Calculated properties

rhombohedral BaTiO3 [R3m] / PET-OMat-S (machine-learned potential) / average volume per atom 13.6 A^3/atom; vs measured: volume 12.83 Å³/atom (diffraction)
Nb6CN2 [P-3m1], -1% biaxial strain in the (0001) plane / r²SCAN / average volume per atom 13.7 A^3/atom
Sr₂TiSnO₆ [Fm3̄m, #225] / PBEsol / average volume per atom 12.6 A^3/atom
ScAl3N4 [Pm-3m], +1% uniaxial strain along [110] / PET-MAD-S 1.6 (machine-learned potential) / average volume per atom 9.2 A^3/atom
GeSc₂Te₄ [Cccm, #66] / PBE / average volume per atom 29.3 A^3/atom
HfZr₂TiO₈ [Pm, #6], uniaxial strain ∥ [001]: +0.5% / PET-MAD-S 1.6 (machine-learned potential) / average volume per atom 19.9 A^3/atom
TaZrN₂ [P3m1, #156] / optB88-vdW / average volume per atom 14.3 A^3/atom
rutile VO₂ [P4₂/mnm, #136], uniaxial strain ∥ [001]: -1.2% / PBEsol / average volume per atom 9.7 A^3/atom; vs measured: unstrained VO2 (P42/mnm): volume 9.77 Å³/atom (diffraction)
Dy₂Ni₃Si₅ [Ibam, #72] / PBE / average volume per atom 15.0 A^3/atom
TiO2-II [Pbcn], -0.8% uniaxial strain along [001] / PBEsol / average volume per atom 10.1 A^3/atom; vs measured: unstrained TiO2 (P42/mnm): volume 10.41 Å³/atom (diffraction)
HfTiN2 [Pmmn], at 1.5 GPa / PBE / average volume per atom 10.6 A^3/atom
LaCrTeO₆ [P312, #149] / PBEsol / average volume per atom 13.3 A^3/atom
Li7TaO6 [R3], +4.5% uniaxial strain along [0001] / AM05 / average volume per atom 9.5 A^3/atom
Na₃V₆N₁₁ [P4bm, #100], uniaxial strain ∥ [100]: -1% / r²SCAN / average volume per atom 13.8 A^3/atom
CsInCl₂ [Cmcm, #63] / PBE / average volume per atom 37.9 A^3/atom
W₃Mo₂ [Fmmm, #69], -1.2% equibiaxial strain in (100) / EAM (force field) / average volume per atom 15.6 A^3/atom
WTiSSe3 [P3m1], +3% biaxial strain in the (0001) plane / GFN1-xTB (tight binding) / average volume per atom 19.1 A^3/atom
Cs₂SnI₆ [Fm3̄m, #225] / PBEsol / average volume per atom 42.9 A^3/atom; vs measured: volume 43.67 Å³/atom (293 K, diffraction)
Sc₂InN₃ [P3̄m1, #164] / PBE / average volume per atom 12.0 A^3/atom
LiNbO3-type MnSnO₃, pressurized to 2.5 GPa / PBEsol / average volume per atom 11.6 A^3/atom; vs measured: MnSnO3 (R-3) at ambient pressure: volume 12.02 Å³/atom (diffraction)
AlV₃O₆ [R3, #146], uniaxial strain ∥ [0001]: +2.4% / PBE / average volume per atom 9.9 A^3/atom
smithsonite (ZnCO₃), +0.75% equibiaxial strain in (0001) / PBEsol / average volume per atom 9.4 A^3/atom; vs measured: unstrained ZnCO3 (R-3c): volume 9.39 Å³/atom (diffraction)
Hf₂Ni₃Si₄ [Cmce, #64], +1% equibiaxial strain in (001) / PBE / average volume per atom 13.7 A^3/atom
SiC [I4̄m2, #119], +2% equibiaxial strain in (001) / PET-OMAD-S (machine-learned potential) / average volume per atom 10.9 A^3/atom; vs measured: unstrained SiC (R3m): volume 10.36 Å³/atom (diffraction)